Calculated properties

compound  symmetry  case  measured  functional  remark  result
TaNbI6Br2  C2, no. 5  +1.5% strain along the [010] axis, no transverse cell relaxation  -  r2SCAN+D3(BJ)  -  computed E_g^dir 0.664 eV
Ag2O3  Fdd2, no. 43  +2% (100) biaxial strain, out-of-plane dimension fixed  -  evGW@r2SCAN  -  computed E_g^dir 1.558 eV
C6H4N2O4  P21/c, no. 14  pressure: 4.5 GPa  -  r2SCAN+D4  -  computed E_g^dir 2.334 eV
Rb6GaBAs4  C2  -  -  M08-SO  -  computed E_g^dir 2.958 eV
Ca4SbAsBr2  I-4m2  -  -  LAK  -  computed E_g^dir 1.857 eV
CaBr2  R-3m  -  -  MS1  -  computed E_g^dir 5.677 eV
PbGeSi4N8  I-4, no. 82  -  -  r2SCANh  -  computed E_g^dir 3.402 eV
Y2TaN3O  Immm  -  -  LDA  doubtful: the gap is so narrow that the bands may be crossed or inverted  computed E_g^dir 0.115 eV
Cd5S4Se  I4/m, no. 87  +1% axial strain in the [001] direction  -  HSE03  -  computed E_g^dir 1.096 eV; median optical excitation energy 5.136 eV
Zn6STe5  P3m1  -1.5% biaxial strain in the (10-10) plane  -  r2SCAN  -  computed E_g^dir 0.956 eV
MgPb3S4  C2/m, no. 12  -  -  HSE06  -  computed E_g^dir 1.879 eV; hole effective mass (harmonic mean over directions) 0.234 m_0
perovskite KTaO3  -  starting from the P4mm structure  smallest direct gap 4.35 eV (single crystal, spectroscopic ellipsometry)  MS2  -  computed E_g^dir 3.009 eV